{"compound": "LiIrPb2O6", "space_group": "R3", "method": "r²SCAN", "bulk elastic modulus [GPa]": 69}
{"compound": "Sr2AsI", "space_group": "R-3m", "method": "SevenNet-l3i5 (machine-learned potential)", "bulk elastic modulus [GPa]": 29}
{"compound": "HfTiRhAg3", "space_group": "P4mm", "method": "SevenNet-l3i5 (machine-learned potential)", "bulk elastic modulus [GPa]": 123}
{"compound": "NaLiZnS2", "space_group": "P3m1", "method": "PET-OMat-S (machine-learned potential)", "bulk elastic modulus [GPa]": 40}
{"compound": "CsKZnPb", "space_group": "Ama2", "system": "lattice parameters set to CsKCdPb values", "method": "PBEsol", "bulk elastic modulus [GPa]": 10}
{"compound": "IrCo4NiGa2", "space_group": "R-3m", "method": "SevenNet-l3i5 (machine-learned potential)", "bulk elastic modulus [GPa]": 210}
{"compound": "Y2Sc2BiS3", "space_group": "Cmmm", "method": "PET-MAD-S 1.6 (machine-learned potential)", "bulk elastic modulus [GPa]": 85}
{"compound": "Nb8Ni3Pt", "space_group": "C2/m", "method": "MACE-MPA-0 (machine-learned potential)", "bulk elastic modulus [GPa]": 191}
{"compound": "MnCrAl6", "space_group": "P4/mmm", "method": "MACE-MPA-0 (machine-learned potential)", "bulk elastic modulus [GPa]": 102}
{"compound": "Mg3P2O8", "space_group": "Cmce", "method": "PET-OMat-S (machine-learned potential)", "bulk elastic modulus [GPa]": 124, "expt.": "Mg3P2O8 (chopinite (Mg-sarcopside), Mg3P2O8-II, P21/c): bulk modulus = 81.6 GPa (powder, 300 K, synchrotron energy-dispersive XRD)"}
{"compound": "Ir2Pt3Cu2", "space_group": "R3m", "method": "PET-OMat-S (machine-learned potential)", "bulk elastic modulus [GPa]": 228}
{"compound": "ScAsTe", "space_group": "P4/nmm", "method": "PBEsol", "bulk elastic modulus [GPa]": 80}
{"compound": "Co3Cu", "space_group": "Pmmn", "method": "SevenNet-l3i5 (machine-learned potential)", "bulk elastic modulus [GPa]": 228}
{"compound": "MnRh2Cd4", "space_group": "P4/mmm", "method": "PBEsol", "bulk elastic modulus [GPa]": 112}
{"compound": "Fe3Co3Ni2", "space_group": "P4mm", "method": "MACE-MPA-0 (machine-learned potential)", "bulk elastic modulus [GPa]": 193}
{"compound": "In2Ga2PSb3", "space_group": "R3m", "method": "PET-OMAD-S (machine-learned potential)", "bulk elastic modulus [GPa]": 48}
{"compound": "Ga2PN", "space_group": "Pmc21", "method": "PBEsol", "bulk elastic modulus [GPa]": 121}
{"compound": "IrRu", "space_group": "P-3m1", "method": "r²SCAN", "bulk elastic modulus [GPa]": 359}
{"compound": "TiTaNiGa5", "space_group": "P4/mmm", "method": "PBEsol", "bulk elastic modulus [GPa]": 137}
{"compound": "Hf2CrNi", "space_group": "P4/mmm", "method": "PBEsol", "bulk elastic modulus [GPa]": 154}
{"compound": "Mo2Ru7Co", "space_group": "P3m1", "method": "PET-OMat-S (machine-learned potential)", "bulk elastic modulus [GPa]": 261}
{"compound": "Zn2PtO4", "space_group": "Cmmm", "method": "PBEsol", "bulk elastic modulus [GPa]": 125}
{"compound": "KSc2NbO6", "space_group": "R3", "method": "MACE-MPA-0 (machine-learned potential)", "bulk elastic modulus [GPa]": 110}
{"compound": "PdCuSn4", "space_group": "P4/mmm", "method": "r²SCAN", "bulk elastic modulus [GPa]": 81}